DFT results

According to PBE, rock-salt RbI has a computed band gap of 3.84 eV. Measurements on it find a band gap of 6.1 eV (rocksalt).
According to PET-MAD-S 1.6 (machine-learned potential), rock-salt TaC (Fm-3m, cubic) (uniaxial [111] strain of +2%) has an energy relative to the unstrained cell of 3.224 meV/atom and a uniaxial stress, positive in tension of 4.812 GPa.
At the PBEsol level, In3GaPAs3 (Pm, monoclinic) ((100) biaxial strain, ε = +2.4%) shows a volume of 26.6 Å³ per atom.
According to LDA, bcc Fe (Im-3m) has a density of states within about 0.2 eV of the Fermi level of 0.981 states/eV per atom, a mean Fermi velocity of 4.270 10⁵ m/s, a spin polarisation near the Fermi level of 35.88 %, a shear modulus (Hill average) of 118.6 GPa, a Young's modulus (Hill average) of 307.3 GPa and an elastic constant C11 of 358.8 GPa. In the lab, it shows a shear modulus of 81.4 GPa (α), a Young's modulus of 207 GPa (ingot iron) and a C11 of 234 GPa (bcc, single crystal, 298 K).
At the PET-OMat-S (machine-learned potential) level, A-type Y2O3 (P-3m1) shows a shear modulus (Hill average) of 40.54 GPa, a Young's modulus (Hill average) of 111.0 GPa, an elastic constant C11 of 242.3 GPa, an elastic constant C12 of 138.9 GPa, an elastic constant C13 of 98.13 GPa and an elastic constant C33 of 163.3 GPa. Experimentally, Y2O3 (Ia-3) has a shear modulus of 67 GPa and a Young's modulus of 171.5 GPa.
According to SCAN, Rb2CdHfSe4 (P-6m2) has a density of states within about 0.2 eV of the Fermi level of 0.513 states/eV per atom.
At the PBE level, CdZn2O3 (P3m1) (+1% biaxial strain in the (0001) plane) shows a strain normal to the (0001) plane of -0.914 %.
At the PBE level, ferruccite (NaBF4) (Cmcm, orthorhombic) (remark: without LO-TO splitting) shows a highest zone-center phonon frequency of 1059 cm⁻¹.
According to r2SCAN, K3TaO8 (I-42m) (+1.5% biaxial strain in the (001) plane) has a lowest optical phonon at the zone centre (negative if imaginary) of 42.33 cm⁻¹, a mean electronic relative permittivity of 2.580, a long-wavelength refractive index (mean over directions) of 1.606 and a birefringence (extraordinary less ordinary index) of 0.018.
According to PBEsol, InAuO (P-42m, tetragonal) (at 6 GPa) has a volume of 18.2 Å³ per atom.
According to PBEsol, VCo2Ge (Fm-3m, cubic) has a volume of 11.6 Å³ per atom.
At the HSE06@PBE level, Ru2GeSi (P21, monoclinic) (uniaxial [010] strain of +0.8%) (remark: doubtful: the step to a band edge, which was taken from another method's bands, may not hold here) shows a computed smallest direct gap of 0.348 eV. Experiment gives unstrained RuSi0.5Ge0.5 (alloy, P213) a band gap of 0.2 eV (electrical transport).
At the vdW-DF-cx level, Mo4S3Se3Te2 (Pm, monoclinic) shows a computed smallest direct gap of 1.087 eV.
According to PBEsol, CoPt2Cu2 (R3m, rhombohedral) (uniaxial [11-20] strain of -1.5%) has a net magnetic moment of 0.39 μB per atom.
According to PBE, Li2VNbO6 (R-3, rhombohedral) has an elastic constant C13 of 86.51 GPa, an elastic constant C33 of 276.8 GPa, an elastic constant C44 of 103.5 GPa, a Poisson's ratio (Hill average) of 0.218, a longitudinal speed of sound in a polycrystal of 8.124 km/s and a transverse speed of sound in a polycrystal of 4.881 km/s.
According to PBEsol, BaPbTi2O6 (Pmm2, orthorhombic) (uniaxial [001] strain of -2%) has an energy relative to the unstrained cell of 1.108 meV/atom and a uniaxial stress, positive in tension of -1.401 GPa.